Calculations on PdNiGe (P4/nmm) with PBEsol+SOC yield a DOS within ~0.2 eV of EF of 0.170 states/eV per atom. Calculations on hexagonal diamond silicon ((11-20) plane strained biaxially by +2%, remaining dimensions unchanged) with SCAN yield a theoretical band gap of 0.61 eV. Experimentally, unstrained Si (4-layer polytype, P63/mmc) has a band gap of 1.2 eV (optical transmission). With DFT (LDA), we obtain for tetragonal Ti2As (#129) (constrained to the Sc2As lattice) a DOS within ~0.2 eV of EF of 1.097 states/eV per atom. With DFT-PBEsol, we obtain for BaSrCu4 (P6/mmm) a ρ(300 K) of 14.7 μΩ cm. With DFT (r2SCAN), we obtain for tetragonal V4GaSn (#123) (constrained to the V4GaGe lattice) a theoretical band gap of 0.00 eV. Calculations on hexagonal NbVP (#189) with HISS yield a DOS within ~0.2 eV of EF of 0.345 states/eV per atom. With PBE0-1/3+SOC, we obtain for K3Na2AgTe3 (Amm2) a theoretical band gap of 2.87 eV. Calculations on tetragonal LiLa2AuO2Se2 (#115) with TM yield a hole effective mass (harmonic mean over directions) of 0.513 m_e. Calculations on ScNbSn (P4/nmm) with hybrid DFT (HSE06) yield a theoretical band gap of 0.00 eV. With DFT-PBEsol, we obtain for CaMgS2 (Cmcm) a formation energy from the elements of -1.75 eV atom⁻¹. With DFT-PBEsol, we obtain for hexagonal zirconium diphosphide (#191) (constrained to the ZrGa2 lattice) an average nearest-neighbour interatomic distance of 2.559 Å and an average of the 3 shortest interatomic distances from the P site of 2.357 Å. Calculations on orthorhombic ScZr4Sn (#65) with HSE12s yield a theoretical band gap of 0.00 eV. Calculations on trigonal NaAgCdS2 (#156) with PBE0-1/3 yield a theoretical Eg^dir of 2.216 eV. Calculations on tetragonal KNaMg2P2 (#99) with DFT-PBEsol (remark: without LO-TO splitting) yield a top zone-centre optical mode of 347 cm-1. Calculations on Hf3Zr (Cmmm) with PET-OMat-S (machine-learned potential) yield a formation energy from the elements of 0.07 eV atom⁻¹. Calculations on Ir6Zn3ZrAl2 (Immm) (+1.5% biaxial strain in the (100) plane) with DFT (r2SCAN) yield a mean atomic volume of 14.4 Å³/atom. With hybrid DFT (HSE06), we obtain for hexagonal BaNi3Ag2 (#191) a Poisson's ratio (Hill) of 0.307, a longitudinal sound velocity vl (polycrystalline) of 4.044 km s⁻¹, a transverse elastic wave velocity in the polycrystal of 2.135 km s⁻¹ and a Debye temperature (elastic) of 271.1 K. Calculations on TaAg2Cu3 (P4mm) (at 16 GPa) with r2SCAN+D3(BJ)-ATM yield a mean atomic volume of 13.2 Å³/atom. With TPSS, we obtain for NaSrIrH6 (F-43m) a theoretical Eg^dir of 3.603 eV. With BEEF-vdW, we obtain for tetragonal Li4Cu (#139) a DOS within ~0.2 eV of EF of 0.420 states/eV per atom. With r2SCAN+D4+SOC, we obtain for B3GaP4 (P3m1) a DOS within ~0.2 eV of EF of 0.065 states/eV per atom. Calculations on cuprite (cuprous oxide) (ε_biax = +3% in the (111) plane) with SCAN+rVV10 yield a theoretical band gap of 0.74 eV. Experimentally, unstrained Cu2O (Pn-3m) has a band gap of 2.1 eV (298 K). Calculations on orthorhombic Li5Ag3 (#65) with DFT-PBEsol yield a formation energy from the elements of -0.16 eV atom⁻¹. With optB86b-vdW, we obtain for Nb2WMo (Fm-3m) (remark: without LO-TO splitting) a top zone-centre optical mode of 247 cm-1.